{"compound": "NbWMo2S5Se3", "system": "2D sheet, strained +2% along both in-plane axes", "method": "rSCAN", "remark": "doubtful", "work function [eV]": 5.84}
{"compound": "BiSbSe3", "system": "2D sheet", "method": "PBE", "calculated bandgap energy [eV]": 0.66}
{"compound": "Ti3NiSi4", "space_group": "Pm", "system": "biaxial ε_∥ = -1.5%, (100) plane", "method": "MACE-MPA-0 (machine-learned potential)", "mean atomic volume [A^3/atom]": 13.8}
{"compound": "CdZn4S5", "space_group": "R3m", "method": "PET-MAD-S 1.6 (machine-learned potential)", "modulus of rigidity (Hill average) [GPa]": 28.14, "E_VRH [GPa]": 74.54, "c11 [GPa]": 109.4, "c12 [GPa]": 53.35, "c13 [GPa]": 44.13, "c33 [GPa]": 136.8}
{"compound": "CoNiGeSi", "space_group": "Pmm2", "method": "LAK", "remark": "doubtful: the average over energy may be far from the value at the Fermi level itself, and can even change the other way", "density of states within about 0.2 eV of the Fermi energy [states/eV per atom]": 0.510}
{"compound": "WMoTe4", "system": "sheet", "method": "PBE", "ionization potential (IP) [eV]": 4.79}
{"compound": "YSc2AlN4", "space_group": "R3m", "method": "PBE", "mean atomic volume [A^3/atom]": 11.5}
{"compound": "Na2I3", "space_group": "R-3c", "system": "8 GPa", "method": "PBE", "mean atomic volume [A^3/atom]": 28.1}
{"compound": "HfTi3O8", "space_group": "Cmmm", "method": "optB88-vdW", "calculated bandgap energy [eV]": 2.01}
{"compound": "anatase TiO2", "space_group": "I41/amd", "observed": "highest zone-centre phonon 639 cm⁻¹ (anatase, powder, Raman)", "method": "rigid-ion Morse (force field)", "remark": "without LO-TO splitting", "maximum zone-center phonon frequency (no LO-TO splitting) [1/cm]": 776}
{"compound": "hexagonal La2O3", "space_group": "P-3m1", "system": "-1.5% biaxial strain in the (0001) plane", "method": "PBE+D3(BJ)", "strain energy [meV/atom]": 5.580, "avg. in-plane stress (+ = tension) [GPa]": -3.642}
{"compound": "MgZn3O4", "space_group": "P3m1", "system": "-3.6% biaxial strain in the (0001) plane", "method": "PET-OMat-S+D3(BJ) (machine-learned potential)", "strain energy [meV/atom]": 21.48, "avg. in-plane stress (+ = tension) [GPa]": -8.066}
{"compound": "Ca2AlBiO6", "space_group": "Fm-3m", "system": "6 GPa", "method": "PBE", "calculated minimum vertical band gap [eV]": 1.103}
{"compound": "FePdAgIn", "space_group": "F-43m", "method": "AM05", "DOS at the Fermi level [states/eV per atom]": 0.767, "average Fermi velocity [10⁵ m/s]": 3.725, "degree of spin polarisation around E_F [%]": -58.51, "maximum spin magnetic moment on a single atom [μ_B]": 3.114}
{"compound": "LaFeO3", "space_group": "R-3c", "system": "3 GPa", "observed": "LaFeO3 (orthorhombic perovskite, Pnma) at ambient pressure: saturation moment per atom 0.0088 μB (single crystal, in a saturating field, weak ferromagnetic moment of canted antiferromagnet, bulk)", "method": "PBEsol", "magnetization M [μB per atom]": 0.56}
{"compound": "MgZnO2", "space_group": "P-3m1", "system": "+2.4% uniaxial strain along [11-20], other dimensions held", "method": "PBEsol", "remark": "without LO-TO splitting", "maximum zone-center phonon frequency (no LO-TO splitting) [1/cm]": 623}
{"compound": "AgSn", "space_group": "P4/mmm", "method": "PBE", "mean atomic volume [A^3/atom]": 22.3}
{"compound": "B2 RhAl", "space_group": "Pm-3m", "method": "PET-OMAD-S (machine-learned potential)", "remark": "without LO-TO splitting", "maximum zone-center phonon frequency (no LO-TO splitting) [1/cm]": 281}
{"compound": "ZrCl4", "space_group": "P2/c", "system": "+1.5% (010) biaxial strain, out-of-plane dimension fixed", "method": "PBE+D3(BJ)", "calculated bandgap energy [eV]": 3.61}
{"compound": "WVO4", "space_group": "I-4m2", "system": "input structure in space group I-4m2", "method": "LAK", "density of states within about 0.2 eV of the Fermi energy [states/eV per atom]": 0.385, "degree of spin polarisation around E_F [%]": 84.97, "maximum spin magnetic moment on a single atom [μ_B]": 2.130}
{"compound": "wurtzite InP", "system": "ε = +4.5% along [0001], all other strain components zero", "method": "PBE", "mean nearest-neighbour distance [Å]": 2.603, "shortest P–neighbor distance in the first coordination shell [Å]": 2.603, "first-shell P bond distance (max.) [Å]": 2.663}
{"compound": "InGaScAlO6", "space_group": "Cm", "method": "SevenNet-0 (machine-learned potential)", "mean atomic volume [A^3/atom]": 12.1}
{"compound": "Ga3Al3PAs5", "space_group": "P3m1", "method": "PBEsol", "remark": "doubtful", "CBM effective mass [m_e]": 0.08}
{"compound": "GdNiO3", "space_group": "Pm-3m", "system": "3 GPa", "method": "PBEsol", "remark": "doubtful", "density of states within about 0.2 eV of the Fermi energy [states/eV per atom]": 0.211, "degree of spin polarisation around E_F [%]": -1.37}